Simulation summary

Within SCAN, cubic PdCuNiSn (space group F$\bar{4}$3m, No. 216) (under 5 GPa pressure) is found to have an atomic volume of 14 Å^3/atom.
hexagonal ZrMoN$_2$ (space group P$\bar{6}$m2, No. 187) was studied in GGA-PBE, where its atomic volume equals 11 Å^3/atom.
rhombohedral ordered MnS$_{0.8}$Se$_{0.2}$ (space group R3m, No. 160) was studied in GGA-PBEsol, where its atomic volume equals 21 Å^3/atom.
Experiment gives BAsO4 (I-4) a volume of 11.26 Å³/atom (diffraction). cristobalite-type boron arsenate was studied in PET-OMat-S (machine-learned potential), where its atomic volume equals 12 Å^3/atom.
Within rev-vdW-DF2, monoclinic MnPS$_3$ (manganese phosphorus trisulfide) (space group C2/m, No. 12) (-3% isotropic strain within the (001) plane) is found to have an atomic volume of 19 Å^3/atom.
Within GGA-PBE, monoclinic V$_2$H (divanadium hydride) (space group C2/m, No. 12) (+1% isotropic strain within the (001) plane) is found to have an atomic volume of 10 Å^3/atom.
Measurements on unstrained BaO2 (I4/mmm) find a volume of 16.52 Å³/atom (diffraction). tetragonal barium peroxide (space group I4/mmm, No. 139) (uniaxial strain ε = +1% along [100]) was studied in WC, where its atomic volume equals 16 Å^3/atom.
Within GGA-PBE, CdZnO2 (space group Cm) is found to have an atomic volume of 15 Å^3/atom.
Within GGA-PBE, CuPt2O3 (space group I4/mmm) is found to have an atomic volume of 12 Å^3/atom.
Experiment gives unstrained CdTe (F-43m) a volume of 34.01 Å³/atom (diffraction). wurtzite cadmium telluride (-0.8% isotropic strain within the (0001) plane) was studied in GGA-PBEsol, where its atomic volume equals 34 Å^3/atom.
Within PBE+D3(BJ), Sb4SSe3I4 (space group Pm) is found to have an atomic volume of 30 Å^3/atom.
Within PET-OMat-S (machine-learned potential), Ti2NbN3 (space group P-3m1) (+0.8% biaxial strain in the (0001) plane) is found to have an atomic volume of 10 Å^3/atom.